DFT results

Crystal; Space group; Case; experiment; Functional; Remark; Result
HfZr3Pd2; P4mm; at 2 GPa; -; WC; -; electronic density of states near the Fermi level (within about 0.2 eV) 0.708 states/eV per atom
tetragonal In5PAs4; I-4m2, no. 119; -; -; r²SCAN+D3(BJ); -; volume per atom 27.5 Å³/atom
monoclinic BiSb3Se6; Pm, no. 6; -; -; DFT (LDA); -; volume per atom 26.0 Å³/atom
Ta3In; P4/mmm; +2.4% biaxial strain in the (100) plane, other dimensions held; -; DFT-r2SCAN; -; lowest zone-center optical phonon frequency (negative if imaginary) 99.90 cm^-1
rock salt NaF; -; (111)-plane biaxial strain: +3%, cell clamped out of plane; unstrained NaF (Fm-3m): exciton binding energy 0.8 eV (tightly bound (Frenkel) exciton), refractive index 1.328 (at 486 nm); HSE06+BSE; -; "lowest direct exciton binding energy 1.846 eV; E_X (lowest bright state) 6.388 eV; n_BSE(589 nm) 1.417"
tetragonal SrNiSn3; I4mm, no. 107; -; volume 24.44 Å³/atom (diffraction); DFT (LDA); -; volume per atom 23.1 Å³/atom
cubic Au3TaSe4; P-43m, no. 215; -; -; DFT-HSE06; -; volume per atom 28.6 Å³/atom
L10 MnRh; P4/mmm; -; -; DFT-PBEsol; -; net magnetization 2.01 μB/atom
tetragonal Si2GeSn; P-4m2, no. 115; -; -; DFT-PBEsol; -; "a-axis lattice constant 4.073 Å; c 5.789 Å; theoretical density 4.280 g/cm^3; mean distance to the closest neighbouring atom 2.469 Å"
rhombohedral ScNiF6; R-3, no. 148; under 1.5 GPa pressure; -; DFT-PBEsol; -; net magnetization 0.12 μB/atom
orthorhombic Bi2WO6; Aea2, no. 41; uniaxial [010] strain of -1.5%; "Bi2WO6 (Aea2): a = 5.461 Å (nanostructure, powder XRD, on the paper's own axes); unstrained Bi2WO6 (Pca21): density 9.5 g/cm³"; DFT-r2SCAN; -; "a-axis lattice constant 5.522 Å; lattice constant b 16.31 Å; c 5.529 Å; theoretical density 9.305 g/cm^3; mean distance to the closest neighbouring atom 1.980 Å; distance from O to its farthest first-shell neighbor 2.769 Å"
monoclinic HfNb; P21/m, no. 11; -; -; optB86b-vdW; -; "electronic density of states near the Fermi level (within about 0.2 eV) 1.359 states/eV per atom; mean Fermi speed 2.943 10⁵ m/s"
orthorhombic Ga2Al3P3Sb2; Imm2, no. 44; -; -; DD-r²SCANH; -; calculated min. direct gap 1.630 eV
tetragonal GeSe2; I-42d, no. 122; ε_biax = -3% in the (110) plane; unstrained GeSe2 (amorphous): optical gap 2.2 eV (optical absorption); rVV10; doubtful: it relaxed to a cell whose proportions differ from the given one's by over 8%; calculated band gap E_g 0.97 eV
tetragonal NOClF4; I4cm, no. 108; under 3 GPa pressure; -; vdW-DF-cx; without LO-TO splitting; highest optical phonon frequency at Γ 2044 cm^-1
orthorhombic ScPdZn; Cmcm, no. 63; -; -; DFT-HSE06; -; calculated band gap E_g 0.00 eV